DFT results

Task: estimate the r2SCAN meta-GGA result for the (0 1 0) CdSnZnO3 surface (P21/m) (film thickness 8.8 Å).
Answer: ionization potential (IP) 5.3 eV

Task: estimate the DFT (PBEsol) result for an O substitutional on N in a sheet of AlB2N3 (16.7% O doping) (remark: doubtful).
Answer: ionization potential (IP) 3.9 eV

Q: What does r2SCAN meta-GGA give for a thin film exposing the (110) face of Rh5CoAl4 (ca. 8 Å thick, outermost aluminum exchanged for copper)?
A: The work function is 4.8 eV.

Task: estimate the r2SCAN meta-GGA result for the (11-20) BaZnSn surface (P63/mmc) (film thickness 4.6 Å).
Answer: theoretical smallest direct gap 0.684 eV

Task: estimate the DFT (PBEsol) result for the (10-11) Li2CeN2 surface (P-3m1) (film thickness 10.7 Å).
Answer: specific surface energy 0.8 J m-2

Q: What does BEEF-vdW give for a vanadium substitutional on Ag in Ag2CdGeS4 (Pmn21) (1/8 substitution) (remark: doubtful: it includes the strain energy of another functional's geometry)?
A: The energy of substitution is 0.5 eV.

Q: What does HSE06 hybrid DFT give for a B substitutional on Al (site 1 of 2) in In5Al2Sb7 (Cm) (1/6 substitution) (remark: doubtful: it includes the strain energy of another functional's geometry)?
A: The energy of substitution is 2.7 eV.

Q: What does r2SCAN+D3(BJ)-ATM give for the (0 1 0) ordered Mg0.5Zn0.5Te surface (Pna21) (film thickness 13.3 Å)?
A: The specific surface energy is 0.4 J m-2.

Q: What does HSE06 hybrid DFT give for Nb substituting for Zr in Zr3O (P6322) (1 in 18)?
A: The energy of substitution is 0.8 eV.

Q: What does r2SCAN+D3(BJ) give for a Mg substitutional on Sr in BaSr2Sc2O6 (I4/mmm) (1/6 substitution) (remark: doubtful: it includes the strain energy of another functional's geometry)?
A: The energy of substitution is 2.2 eV.

Task: estimate the HSE06 hybrid DFT result for the (010) surface of CsAsH2 (Cm) (8.9 Å film).
Answer: ionization potential (IP) 3.7 eV

Task: estimate the DFT (PBEsol) result for a (10-10) film of Y3Ni2CuAl3 (about 12 Å thick (on the ordered crystal's own axes), with Sc for the outermost Y).
Answer: mean distance to the closest neighbouring atom 2.606 Å, geometric thickness (center to center of the outermost atoms) 10.26 Å and distance from a substituted site to the nearest host atom in the film 2.624 Å

Task: estimate the r2SCAN meta-GGA result for the (110) surface of SrRhZn (Pnma) (7.7 Å film).
Answer: work function 2.9 eV

Q: What does r2SCAN meta-GGA give for the (0 0 1) ordered In0.5Al0.5Se surface (C2/c) (film thickness 22.1 Å)?
A: The E_vac − E_CBM is 4.0 eV.

Task: estimate the r2SCAN meta-GGA result for Mg4Nb4FeRu3Ni4 (P-43m).
Answer: crystal density 7.689 g/cm^3, mean distance to the closest neighbouring atom 2.632 Å, a-axis length 6.123 Å, average nearest-neighbor distance around Ru (CN = 8) 2.661 Å and average nearest-neighbor distance around Fe (CN = 8) 2.621 Å

Task: estimate the HSE06 hybrid DFT result for InGaAsP (P1).
Answer: shear modulus (VRH average) 30.52 GPa, Hill-averaged Young's modulus 79.12 GPa, ΔE_mix vs. Cmmm InGaP2 and Cmmm InGaAs2 4.243 meV atom⁻¹, Poisson's ratio from the Hill-averaged bulk and shear moduli 0.296, hardness (Vickers, empirical estimate) 4.608 GPa and polycrystalline longitudinal sound velocity 4.720 km/s

Task: estimate the HSE06 hybrid DFT result for a P substitutional on Te (next to 2 Mg and 2 Zn) in MgZn3Se2Te2 (Cm) (8.33% P doping).
Answer: theoretical largest gap near E_F 1.375 eV and theoretical energy of the lowest unoccupied state relative to the highest occupied state 0.000 eV

Task: estimate the HSE12s result for the (110) surface of rutile VO2 (P42/mnm) (12.8 Å film).
Answer: maximum local spin moment 0.901 Bohr magnetons

Q: What does HSE06 hybrid DFT give for Mg2NiS4 (Cmmm) (remark: doubtful: it includes the strain energy of another functional's geometry)?
A: The E_f is -0.9 eV atom⁻¹.

Q: What does r2SCAN meta-GGA give for CoPt (P-1)?
A: The net magnetic moment μ is 1.2 μ_B/atom.
In the lab, CoPt (P4/mmm) shows a net moment of 1.2 μB/atom.

Q: What does HISS give for the (0 1 0) Ca3Sc2HfAs6 surface (C2/m) (film thickness 11.8 Å)?
A: The theoretical band gap is 1.2 eV.

Task: estimate the r2SCAN meta-GGA result for Ce substituting for Sr in Ruddlesden-Popper Sr2TiO4 (I4/mmm) (1 in 10) (remark: doubtful).
Answer: total spin moment per cell 0.875 Bohr magnetons and maximum local spin moment 0.887 Bohr magnetons

Task: estimate the DFT (PBEsol) result for Ag4Zn3 (I4/mmm).
Answer: a-axis length 3.045 Å, c lattice constant 23.25 Å, crystal density 9.668 g/cm^3, mean distance to the closest neighbouring atom 2.662 Å and minimum interatomic distance 2.625 Å

Q: What does DFT (PBEsol) give for Ta2Nb2Mn (I4/mmm)?
A: The density of states within about 0.2 eV of the Fermi energy is 0.782 states/eV per atom, the shear modulus (VRH average) is 71.70 GPa, the Hill-averaged Young's modulus is 193.3 GPa, the elastic stiffness coefficient c11 is 342.3 GPa, the elastic stiffness coefficient c12 is 155.5 GPa and the elastic stiffness coefficient c13 is 148.0 GPa.